Calculated properties

According to DFT-r2SCAN, MoReB (Fmmm) has a shear modulus of 173 GPa and a Young's modulus of 447 GPa. According to DFT-PBE, MnCuLiS$_{2}$ (P-4m2) has a volume of 18.0 Å³ per atom. At the DFT-HSE06 level, BaGeF6 (R-3) shows a theoretical band gap of 8.69 eV. At the DFT-r2SCAN level, FeMg$_{2}$H$_{6}$ (P-3m1) shows a formation energy of -0.19 eV per atom. As measured, Mg0.66667Fe0.33333H2 (alloy, Fm-3m) has a formation enthalpy of -77.4 kJ/mol.